First-principles data

When CrSc₂₂GdTe₁₂Se₂₄ (space group Pmm2) is calculated with HSE06, the theoretical band gap is 1.30 eV.

When Zn₉Pd₉Si₂ (space group P4/mmm) is calculated with r²SCAN, the theoretical band gap is 0.00 eV.

When tetragonal WSi₂ (space group I4/mmm) is calculated with MS2, the theoretical band gap is 0.00 eV. Measurements on WSi2 (hexagonal, P6222) find a band gap of 0.4 eV (film, resistivity vs temperature).

When AlGaK₂TeSe₃ (space group Cmmm) is calculated with HSE06, the theoretical band gap is 2.81 eV.

When GaCuTeSe (space group Cc) is calculated with HSE06 with spin-orbit coupling, the theoretical band gap is 1.20 eV. In the lab, GaCuTeSe (I-42d) shows a band gap of 1.4 eV (film, optical transmittance and reflectance).

We ran r²SCAN on Cd₂IrRh₄SiB₂ (space group P4/mbm) and found that its theoretical band gap is 0.00 eV.

When Cu₇Cs (space group P3̄m1) is calculated with r²SCAN+rVV10, the theoretical band gap is 0.00 eV.

We ran HSE06 on double perovskite TaInSr₂O₆ and found that its theoretical band gap is 5.87 eV. When it is measured, the band gap is 3.84 eV (powder, diffuse reflectance).

We ran r²SCANh on CuNaKP (space group Pmma) and found that its theoretical band gap is 1.26 eV.

When LaPt2Si2 (space group P4/nmm) is calculated with r²SCAN, the theoretical band gap is 0.00 eV. In experiments on it, the band gap is 0 eV (CaBe2Ge2 type, a metal, no gap).

When Zn₄Te₃Se (space group P4̄3m) is calculated with HSE06, the theoretical band gap is 2.09 eV.

When tetragonal scheelite ReTlO₄ is calculated with HSE06, the theoretical band gap is 4.64 eV.

When Al₃MgAs₃Te (space group P3m1) is calculated with HSE06, the theoretical band gap is 1.19 eV.

When CuTbSeS (space group P2₁/c) is calculated with HSE06 (remark: 4f levels left out), the theoretical band gap is 1.75 eV.

We ran r²SCANh on Li4Mg2GeSe2 (space group P-3m1) and found that its theoretical band gap is 1.17 eV.

We ran HSE06 on V₄Al₂O₉ (space group P321) and found that its theoretical band gap is 1.56 eV.